DFT results

GGA-PBEsol run on CoVO4 (P2/c) finished: formation energy from the elements = -1.83 eV per atom
r²SCAN run on RhSn4 (P3121), -1% biaxial strain in the (11-20) plane finished: cell length a = 6.798 Å, c-axis lattice parameter = 8.567 Å, density = 8.316 g cm⁻³, mean nearest-neighbor separation = 2.749 Å, shortest Sn–X distance (X in the first shell) = 2.708 Å, d_max from Sn to its first coordination shell = 3.360 Å; vs observed: unstrained RhSn4 (P3121): a = 6.774, c = 8.614 Å (single crystal, single-crystal X-ray diffraction)
PET-OMat-S (machine-learned potential) run on Zr₂Ti₃Ge₄ (P2₁/c, no. 14), ε_biax = +1.6% in the (001) plane finished: volume = 17.7 Å³/atom
HSEsol run on Pt₅PbGe (P4/mmm, no. 123) finished: calculated band gap = 0.00 eV
r²SCAN run on Cu₃AuSn₆ (R-3m, no. 166), uniaxial [0001] strain of -1% finished: cell length a = 4.416 Å, c-axis lattice parameter = 38.07 Å, density = 8.523 g cm⁻³, mean nearest-neighbor separation = 2.715 Å, shortest Au–X distance (X in the first shell) = 2.629 Å, d_max from Au to its first coordination shell = 2.889 Å
r²SCAN run on Cu9In4 (P-43m) finished: calculated band gap = 0.00 eV
OFR2 run on Ag₃TlGa₂Te₆ (I-4, no. 82) (remark: doubtful: it includes the strain energy of another functional's geometry) finished: formation energy from the elements = -0.22 eV per atom
GGA-PBEsol run on NpCuSbO (P4/nmm, no. 129) finished: cell length a = 3.932 Å, c-axis lattice parameter = 8.821 Å, density = 10.68 g cm⁻³, mean nearest-neighbor separation = 2.435 Å, shortest Cu–X distance (X in the first shell) = 2.580 Å, d_max from Cu to its first coordination shell = 2.780 Å
r2SCAN+D3(BJ)-ATM run on C₁₀Br₈ (P2₁/c, no. 14) finished: mh* (harmonic average over directions) = 1.824 mₑ
r²SCAN run on TaTiCo6 (Pmm2) (remark: doubtful) finished: longitudinal wave velocity of the polycrystalline aggregate = 5.441 km/s, polycrystalline shear wave velocity = 2.860 km/s, θD^el = 415.2 K
r²SCAN run on AuCu₄Ag₂In₂ (C2/m, no. 12) finished: formation energy from the elements = 0.00 eV per atom
GGA-PBEsol run on Al4NBi3 (Amm2), at 4 GPa finished: volume = 20.4 Å³/atom
r2SCAN+D3(BJ) run on alpha-CF4 (C2/c), at 1 GPa finished: electron band mass = 0.66 mₑ
GGA-PBEsol run on MnNi₂Bi₃S₆ (C2/m, no. 12) finished: magnetic moment per atom = 0.10 μ_B/atom
LDA run on Tl₂S (P-3m1, no. 164) (remark: doubtful: it relaxed to a cell whose proportions differ from the given one's by over 8%) finished: C44 = 22.90 GPa, ν_VRH = 0.298, longitudinal wave velocity of the polycrystalline aggregate = 2.259 km/s, polycrystalline shear wave velocity = 1.212 km/s, θD^el = 133.3 K
HSE06 run on Ag₂GeSSe₂ (Cmc2₁, no. 36), ε_biax = +1.2% in the (001) plane finished: volume = 25.0 Å³/atom
HSE06 run on CaBi2GeO6 (R3) finished: strong optical absorption onset E_onset at 10 μm⁻¹ = 4.319 eV, optical reflectance for 589 nm light = 15.72 %, real part of the complex refractive index at 589 nm = 2.314, imaginary refractive index (589 nm) = 0.000, real part of the complex refractive index at 193 nm = 2.474, imaginary refractive index (193 nm) = 1.689
PET-OMat-S (machine-learned potential) run on Mn₂Pt₂Ni₇ (C2/m, no. 12) finished: G_Hill = 72.28 GPa, aggregate Young's modulus Y (VRH) = 190.7 GPa, ν_VRH = 0.319, longitudinal wave velocity of the polycrystalline aggregate = 4.911 km/s, polycrystalline shear wave velocity = 2.532 km/s, θD^el = 366.7 K
rev-vdW-DF2 run on SnMoSe₄ (P2/m, no. 10) finished: formation energy from the elements = -0.33 eV per atom
HSE06 run on ordered Ge₀.₆Si₀.₄ (Imma, no. 74) finished: calculated smallest direct gap = 1.063 eV
rev-vdW-DF2 run on NSe (P2₁/c, no. 14) finished: electron band mass = 0.61 mₑ
WC run on SrMoF₆ (Fm-3m, no. 225) (remark: without LO-TO splitting) finished: top zone-centre optical mode = 650 cm⁻¹
r²SCAN run on VTiTaB₃ (Imm2, no. 44), in the unit cell of VTiTaC₃ finished: mean nearest-neighbor separation = 2.129 Å, average distance from the B site to its 6 nearest neighbors = 2.165 Å
r²SCAN run on TaNiCo₄ (F-43m, no. 216) finished: magnetic moment per atom = 1.04 μ_B/atom
r²SCAN run on HgRhF₆ (R-3, no. 148) finished: cell length a = 5.147 Å, c-axis lattice parameter = 14.64 Å, density = 6.193 g cm⁻³, mean nearest-neighbor separation = 1.965 Å; vs observed: a = 5.133 Å (LiSbF6 type)
SOGGA run on CeWO₄ (C2/c, no. 15) finished: magnetic moment per atom = 0.16 μ_B/atom
HSE06 run on wurtzite BeO (P6₃mc, no. 186), applied [11-20]–[1-100] shear of +3.6% finished: calculated band gap = 9.55 eV; vs observed: unstrained BeO (wurtzite, P63mc): band gap = 10.5 eV (approximate value)
r²SCAN run on ordered NaBa₀.₅Sr₀.₅BO₃ (Cm, no. 8), ε_biax = -2% in the (100) plane finished: electron band mass = 0.56 mₑ
M05-2X run on InSbSSe₂ (P3m1, no. 156), uniaxial [11-20] strain of -1% finished: calculated smallest direct gap = 2.899 eV, 50th-percentile optical transition energy = 5.909 eV
HSE06 run on Ba₂PbWO₆ (C2/m, no. 12), in the unit cell of Ba₂CaWO₆ finished: calculated smallest direct gap = 2.457 eV
PET-OMat-S (machine-learned potential) run on Sn₃Ge₂Si₇ (Cm, no. 8) finished: formation energy from the elements = 0.12 eV per atom
optB86b-vdW+SOC run on MgFeIrSn (F-43m, no. 216) finished: N(E) within ~0.2 eV of EF = 0.979 states/eV per atom, largest atomic spin magnetic moment = 0.267 μB, magnitude of the largest atomic orbital magnetic moment = 0.015 μB